Computed values

According to SevenNet-0 (machine-learned potential), hexagonal MnTe (P6_3/mmc, no. 194) (remark: doubtful: it relaxed to a cell whose proportions differ from the given one's by over 8%) has a mean atomic volume of 23 Å³/atom. Measurements on MnTe (Fm-3m) find a volume of 26.73 Å³/atom (diffraction).
At the r2SCAN level, tetragonal AsGa3Sb2 (I-4m2, no. 119) shows a unit-cell edge length a of 4.235 Å and a lattice constant c of 17.89 Å.
At the SevenNet-0 (machine-learned potential) level, a (100) slab of monoclinic Hf3N6Ti2Zr (C2/m, no. 12) (thickness t = 9.4 Å) shows a surface energy per unit area of 2.4 J/m².
At the PET-MAD-S 1.6 (machine-learned potential) level, trigonal ordered K0.75Na0.25Au2 (P3m1, no. 156) shows a Voigt–Reuss–Hill shear modulus of 22.48 GPa, a VRH Young's modulus of 60.23 GPa, a largest normal-mode wavenumber at the simulation cell's Brillouin-zone center of 165.9 cm^-1, an energy of mixing ΔE_mix (reference states: KAu2 and NaAu2, both in space group P63/mmc) of 8.551 meV per atom, a ν_H of 0.340 and an isotropic aggregate V_P of 2.948 km/s.
At the HSE06@PBE level, a freestanding sheet of rhombohedral InTe (R3m, no. 160) (thickness of 3 layers) shows a computed min. direct gap of 1.229 eV. In experiments on InTe (P63/mmc), the band gap is 1.8 eV (film, 2 layers, scanning tunnelling spectroscopy).
According to HSE06@PBE, a (110) slab of zircon-type HfO4Si (thickness t = 7.0 Å) has a computed min. direct gap of 5.963 eV.
According to LDA, a freestanding sheet of Re2S6W (remark: doubtful) has a density of states N(E) averaged over approximately E_F ± 0.4 eV of 0.724 states/eV per atom.
At the PBEsol level, a (110) slab of zinc-blende AsGa (thickness t = 4.0 Å) shows a mean NN distance of 2.410 Å, a slab thickness between the outermost nuclei of 2.522 Å and a shortest interatomic distance of 2.410 Å.
At the LDA level, a neutral sulfur vacancy defect in rhombohedral CdS (R3m, no. 160) (in-plane strain: -0.75% biaxial, plane: (111), cell size: 32 atoms, μ_Cd at the Cd-rich limit) (remark: doubtful: it includes the strain energy of another functional's geometry) shows an E_form of 1.9 eV.
According to HSE06@PBE, a freestanding sheet of monoclinic ordered HfS0.5Se1.5 (C2/m, no. 12) (thickness of 3 layers) has a computed min. direct gap of 1.338 eV. In the lab, bulk HfS0.5Se1.5 (alloy, P-3m1) shows a band gap of 1.35 eV (300 K, optical absorption edge).
According to rVV10, bromine on the sulfur site in rhombohedral Al2CS (R3m, no. 160) (1/7 substitution) has a computed maximum gap around the Fermi energy of 0.890 eV and a computed E_LUMO − E_HOMO of 0.000 eV.
At the PBE level, neutral indium on the gallium site in monoclinic AlAs3GaIn (Cm, no. 8) (36-atom supercell) shows an average outward displacement of the defect's nearest neighbors of 0.125 Å and a largest host-atom relaxation distance of 0.133 Å.
At the PBEsol level, Sn substituting for Sb in In2PSb (R-3m) (25% Sn) shows a unit-cell edge length a of 3.919 Å, a lattice constant c of 21.52 Å, an average bond length at the dopant site (6 nearest neighbors) of 3.069 Å and a ΔV_atom/V_atom of 0.123 %.
According to PBEsol, the (010) surface of PbZnS2 (Cm) (3.7 Å film) has a computed energy band gap of 2.5 eV.
According to PET-OMat-S (machine-learned potential), the (110) surface of B2 CoAl (Pm-3m) (5.9 Å film) has a surface energy per unit area of 2.1 J/m².
At the PBEsol level, orthorhombic AgIn6Ni5 (Pmmm, no. 47) shows a density of states N(E) averaged over approximately E_F ± 0.4 eV of 0.532 states/eV per atom.
At the PET-MAD-S 1.6 (machine-learned potential) level, a (100) slab of matlockite (ClFPb) (P4/nmm, no. 129) (thickness t = 4.1 Å) shows a surface energy per unit area of 0.3 J/m².
At the SCAN level, the (001) surface of rock-salt PbSe (Fm-3m) (15.4 Å film) (remark: doubtful: it includes the strain energy of another functional's geometry) shows a surface energy per unit area of 0.2 J/m².
According to HSEsol, Sb substituting for Mg in SrMg2As2 (P-3m1) (under -3% of biaxial strain in the (0001) plane (on the ordered crystal's own axes), 1 in 12) (remark: doubtful) has a total spin magnetic moment of the cell of 0.500 μ_B and a maximum local spin moment of 0.066 μ_B.
According to PBE, a neutral aluminum vacancy defect in TiSi2-type Al2Ru (supercell of 24 atoms, under ruthenium-rich conditions) (remark: doubtful: it includes the strain energy of another functional's geometry) has an E_form of 2.1 eV.
According to r2SCAN, neutral boron at an interstitial site in tetragonal Ir2Si2Th (P4/nmm, no. 129) (30-atom supercell) has a density of states N(E) averaged over approximately E_F ± 0.4 eV of 0.372 states/eV per atom.
At the RPBE level, the (110) surface of monoclinic Cr3Se4 (C2/m) (7.0 Å film) shows a computed energy band gap of 0.0 eV.
At the r2SCAN level, a (11-20) slab of rhombohedral ordered Ge0.25Si0.75 (R3m, no. 160) (H-terminated 7.8 Å slab) shows a CBM depth below vacuum of 3.4 eV.
According to PBE, a neutral silicon vacancy defect (site 4 of 4) in orthorhombic ordered Zr0.5Ti0.5Si2 (Amm2, no. 38) (54-atom supercell) has a density of states N(E) averaged over approximately E_F ± 0.4 eV of 0.274 states/eV per atom.
At the PET-OMat-S (machine-learned potential) level, monoclinic ordered Ge0.5Sn0.5Si2N4 (Pm, no. 6) shows a mean atomic volume of 12 Å³/atom.
According to PBEsol, cubic Ba2O6WZn (Fm-3m, no. 225) has a unit-cell edge length a of 8.089 Å, a ρ of 7.778 g/cm3, a mean NN distance of 2.135 Å and an average nearest-neighbor distance around Ba (CN = 12) of 2.861 Å. In experiments on Ba2O6WZn (Fm-3m), a = 8.116 Å.
According to LDA, a freestanding sheet of B2CSe has a m_e* of 0.42 m_e.
At the PBE+D3(BJ) level, neutral indium on the gallium site (site 2 of 5) in monoclinic Ga5InTe6 (Cm, no. 8) (36-atom supercell, referenced to the pure elements) shows an E_form of 0.2 eV.
At the rev-vdW-DF2 level, a (11-20)-oriented film of B2Mo (around 11 angstroms thick, outermost molybdenum swapped out for tungsten) shows a density of states N(E) averaged over approximately E_F ± 0.2 eV of 0.480 states/eV per atom.
At the PBEsol level, silver on the rhenium site in hexagonal CRe2 (P6_3/mmc, no. 194) (1/16 substitution) shows a substitutional energy of 4.5 eV.
According to PBE, tetragonal Ir3Rh (I4/mmm, no. 139) has a density of states N(E) averaged over approximately E_F ± 0.4 eV of 1.013 states/eV per atom.
At the LDA level, a (11-20) slab of rhombohedral ordered Cd0.4Zn0.6S0.8Se0.2 (R3m, no. 160) (thickness t = 5.9 Å) (remark: doubtful: it includes the strain energy of another functional's geometry) shows a surface energy per unit area of 0.6 J/m².